DFT results

ZrSiC2 (P63mc) was studied in PET-OMAD-S (machine-learned potential) (remark: without LO-TO splitting), where its maximum zone-center phonon frequency (no LO-TO splitting) equals 781 cm-1.
MgCu2 (Fd-3m) was studied in EAM (force field) (remark: without LO-TO splitting), where its maximum zone-center phonon frequency (no LO-TO splitting) equals 286 cm-1.
rock-salt lead monotelluride (Fm-3m) (+1.5% [001] uniaxial strain, lateral dimensions fixed) was studied in PET-MAD-S 1.6 (machine-learned potential) (remark: without LO-TO splitting), where its maximum zone-center phonon frequency (no LO-TO splitting) equals 34 cm-1. In the lab, unstrained PbTe (rocksalt, Fm-3m) shows a highest zone-centre phonon of 31.46 cm⁻¹ (296 K, inelastic neutron scattering).
Within vdW-DF-C09, L12 TaIr₃ (remark: without LO-TO splitting) is found to have a maximum zone-center phonon frequency (no LO-TO splitting) of 182 cm-1.
Within PET-MAD-S 1.6 (machine-learned potential), δ1-molybdenum mononitride ((0001) biaxial strain, ε = +1.6%) (remark: without LO-TO splitting) is found to have a maximum zone-center phonon frequency (no LO-TO splitting) of 395 cm-1.
Within r²SCAN+rVV10, GaAsP₂Te₆ (R3) (remark: without LO-TO splitting) is found to have a maximum zone-center phonon frequency (no LO-TO splitting) of 409 cm-1.
MgAu3 (P63/mmc) was studied in DFT-PBEsol (remark: without LO-TO splitting), where its maximum zone-center phonon frequency (no LO-TO splitting) equals 244 cm-1.
CuRu₃Al₂ (P-3m1) was studied in PET-OMat-S (machine-learned potential) (remark: without LO-TO splitting), where its maximum zone-center phonon frequency (no LO-TO splitting) equals 334 cm-1.
Within PBE+D3(BJ), ZrTe₂ (zirconium(IV) telluride) (P-3m1) ((0001) biaxial strain, ε = -0.75%) (remark: without LO-TO splitting) is found to have a maximum zone-center phonon frequency (no LO-TO splitting) of 227 cm-1.
Within r²SCAN+rVV10, PtS₂ (platinum disulphide) (P-3m1) (remark: doubtful: it relaxed to a cell whose proportions differ from the given one's by over 8%; without LO-TO splitting) is found to have a maximum zone-center phonon frequency (no LO-TO splitting) of 344 cm-1. In experiments on PtS2 (P-3m1), the highest zone-centre phonon is 343 cm⁻¹ (film, Raman).
Within DFT-PBEsol, antifluorite disodium selenide (remark: without LO-TO splitting) is found to have a maximum zone-center phonon frequency (no LO-TO splitting) of 181 cm-1.
Within RPBE, hcp hafnium metal (remark: without LO-TO splitting) is found to have a maximum zone-center phonon frequency (no LO-TO splitting) of 99 cm-1.
Mg₂AsCl (P3m1) was studied in DFT-PBE (remark: without LO-TO splitting), where its maximum zone-center phonon frequency (no LO-TO splitting) equals 327 cm-1.
Th₃Si₂ (P4/mbm) ((100) biaxial strain, ε = +1%) was studied in DFT-r2SCAN (remark: without LO-TO splitting), where its maximum zone-center phonon frequency (no LO-TO splitting) equals 318 cm-1.
Within MACE-MPA-0 (machine-learned potential), SrIn₂As₂ (P6₃/mmc) (-1.2% axial strain in the [11-20] direction) (remark: without LO-TO splitting) is found to have a maximum zone-center phonon frequency (no LO-TO splitting) of 186 cm-1.
Cs2LiGaCl6 (Fm-3m) was studied in SevenNet-0 (machine-learned potential) (remark: without LO-TO splitting), where its maximum zone-center phonon frequency (no LO-TO splitting) equals 266 cm-1.